When a Hf2Hg(105) slab [I4/mmm, #139] is calculated with r²SCAN, the surface energy γ is 1.71 J/m2.
When Cu4ZrTe4 [I-42m, #121] is calculated with HSE06, the calculated smallest direct band-gap energy Eg,dir is 2.22 eV.
We ran r²SCAN on Ag2O3 [Fdd2] and found that its electronic contribution to the dielectric constant from r2SCAN is 11.36.
We ran r2SCAN+D4 on GeAs4Se4 [P-3m1, #164] and found that its volume per atom is 22.9 A^3/atom.
We ran a fit to the RPA's screening (on r2SCAN's bands) on Ca2Ge3O8 [C2/m] and found that its inverse screening length μ is 1.44 Å⁻¹.
We ran HSE06 on beryllium telluride (BeTe) [F-43m, #216] and found that its optical permittivity ε_opt is 6.81, its wavenumber of the lowest optical phonon at the Γ point is 471 cm⁻¹ and its top of the phonon spectrum at Γ with the LO–TO correction applied is 509 cm⁻¹. Measurements on BeTe (F-43m) find an electronic permittivity of 7 (zinc blende, 298 K, infrared reflection).
We ran HSE06 on HfNbO4 [I41md] and found that its calculated energy band gap is 1.52 eV.
We ran r²SCAN on the (210) surface of Ca2IrO5 [Pnma] and found that its E_vac − E_VBM is 5.48 eV.
We ran ensemble Monte Carlo (on r2SCAN's valleys corrected by HSE06, with an input set by hand) on CaGa2Sb2O7 [R32] (bands: hse06, direction: fastest, kelvin: 300, field: 20, length: 50, deformation: 0.5) (remark: with an input chosen by hand, with couplings borrowed from higher states) and found that its electron drift velocity at 20 kV/cm is 0.0419 10⁷ cm/s, its mean electron energy ⟨E⟩ (F = 20 kV/cm) is 0.039 eV, its electron ⟨v⟩ over the first 50 nm travelled at F = 20 kV/cm is 0.04 10⁷ cm/s and its μe along the field (Monte Carlo) is 22 cm²/Vs.
We ran HSE06 on HgGe(PO4)2 [C2/m, #12] and found that its optical permittivity ε_opt is 2.82, its wavenumber of the lowest optical phonon at the Γ point is 63 cm⁻¹ and its top of the phonon spectrum at Γ with the LO–TO correction applied is 1238 cm⁻¹.
When thorium oxide sulfide (ThOS) [P4/nmm, #129] is calculated with HSE06, the calculated smallest direct band-gap energy Eg,dir is 2.05 eV. As measured, it has a band gap of 2.22 eV (single crystal, single-crystal optical absorption).
We ran G₀W₀@r2SCAN on Na2LiAu4 [R-3m, #166] (start: r²SCAN) and found that its inelastic lifetime τ of 2 eV electrons in the G0W0 approximation is 6.6 fs, its hot-electron inelastic mean free path at 2 eV calculated with G0W0 is 6.2 nm, its τh at 2 eV (G₀W₀) is 12.8 fs, its hole IMFP at 2 eV (G0W0) is 4.8 nm and its hot-electron inelastic mean free path at 5 eV calculated with G0W0 is 1.6 nm.
We ran r2SCAN+rVV10 on the (001) surface of YBi3S6 [P21/m] and found that its surface energy γ is 0.42 J/m2.
When InRuO4 [P2/c, #13] (gap: own, wavelength: 365, period: 100, width: 30, height: 150) is calculated with Meep, on r2SCAN, the WGP extinction ratio at 365 nm is 14.2 dB and the transmission of the wire grid at 365 nm is 70 %.
When ScGaO3 [C2/m, #12] (temperature: 300) is calculated with Boltzmann equation in r2SCAN, the avg. lattice thermal conductivity (LTC) at room temperature with the r2SCAN meta-GGA is 22.08 W m-1 K-1, the 300 K lattice thermal conductivity (LTC) in the lowest-κ direction from r2SCAN Boltzmann transport calculations is 15.75 W m-1 K-1, the ratio of maximum to minimum directional lattice thermal conductivity at room temperature from the Boltzmann transport equation with the r2SCAN functional is 2.06, the mean fractional phonon linewidth at room temperature from r²SCAN Boltzmann transport calculations is 1.00 % and the fractional contribution of intermode tunnelling to κph at room temperature from the phonon Boltzmann equation in r2SCAN is 1.32 %.
We ran r²SCAN on CsLaS2 [R-3m] and found that its ρ_calc is 4.24 g cm⁻³, its ΔE vs. competing phases is -142 meV per atom and its E_coh per atom is 4.81 eV/atom.
When BeCdSi2P4 [I-4, #82] is calculated with HSE06, the calculated smallest direct band-gap energy Eg,dir is 2.07 eV, the calculated energy gap including spin-orbit interaction is 2.01 eV, the ρ_calc is 3.32 g cm⁻³ and the ΔE vs. competing phases is 51 meV per atom.
When NdMg5Bi4 [P-3m1, #164] is calculated with Meep, on r2SCAN, the WGP extinction ratio at 193 nm is 9.2 dB and the transmission of the wire grid at 193 nm is 27 %.
We ran Boltzmann equation in the hybrid HSE06, with W's mass set to 96 on Al2WO6 [P42/mnm, #136] (temperature: 300, grain: 20, mass of: W, mass: 96.0) and found that its orientationally averaged κph at room temperature from the BTE with HSE06 force constants and an artificial mass for one element is 14.52 W m-1 K-1, its lattice thermal conductivity along the most conductive direction at room temperature from the Boltzmann transport equation (HSE06, atomic mass of one element changed) is 15.25 W m-1 K-1, its lowest directional κL at room temperature from the HSE06 phonon Boltzmann transport equation with one element's mass modified is 13.08 W m-1 K-1, its ratio of maximum to minimum directional lattice thermal conductivity at room temperature from the Boltzmann transport equation with HSE06 and a modified atomic mass for one element is 1.17, its isotopically pure κ_lat at room temperature (orientational average, phonon BTE, HSE06, mass substitution on one element) is 14.60 W m-1 K-1 and its average phonon linewidth-to-frequency ratio at room temperature from the HSE06 Boltzmann transport equation with the mass of one element altered is 1.60 %.
We ran Boltzmann equation in r2SCAN on Gd3SbO7 [Cmcm, #63] (remark: without scattering by spins) and found that its ratio of maximum to minimum directional lattice thermal conductivity at room temperature from the Boltzmann transport equation with the r2SCAN functional is 1.47, its r2SCAN phonon thermal conductivity κph in the direction of poorest heat conduction at room temperature is 1.54 W m-1 K-1 and its direction-averaged lattice contribution to the thermal conductivity at room temperature from Boltzmann transport theory at the r2SCAN level is 1.83 W m-1 K-1.
When MgMo2O4 [Fd-3m, #227] is calculated with HSE06, the magnetic moment is 0.00 μB per atom.
We ran r²SCAN on a Sc3AuO(101) slab [Imma, #74] and found that its surface energy γ is 1.60 J/m2.
When ScPtAl [P-62m] is calculated with r2SCAN, harmonic, the minimum optical phonon frequency at q = 0 (r2SCAN, imaginary given as negative) is 88 cm⁻¹, the highest q = 0 phonon frequency from the analytic part of the r2SCAN dynamical matrix is 317 cm⁻¹, the lowest phonon frequency at cell-doubling wave vectors from r2SCAN (negative values denote imaginary modes) is 43 cm⁻¹, the largest imaginary phonon frequency (r2SCAN, given as negative, 0 if none) is 0 cm⁻¹, the highest phonon frequency calculated with r2SCAN is 317 cm⁻¹ and the r²SCAN mean phonon frequency is 180 cm⁻¹.
We ran r²SCAN on Mg2SiSe4 [Pnma, #62] and found that its lattice thermal conductivity κa at room temperature from r2SCAN BTE calculations is 1.96 W m-1 K-1, its b-axis lattice thermal conductivity at room temperature from the Boltzmann transport equation with r2SCAN is 2.53 W m-1 K-1, its lattice thermal conductivity along the c axis at room temperature (BTE, r2SCAN) is 3.96 W m-1 K-1, its phonon mean free path at which the normalized cumulative κL reaches 0.5 (BTE with r2SCAN, T = 300 K) is 32.9 nm, its κL (avg., isotopically pure, 300 K, r2SCAN-BTE) is 2.89 W m-1 K-1 and its four-phonon contribution to the total scattering rate of heat-carrying phonons at room temperature (BTE, r2SCAN) is 5.9 %.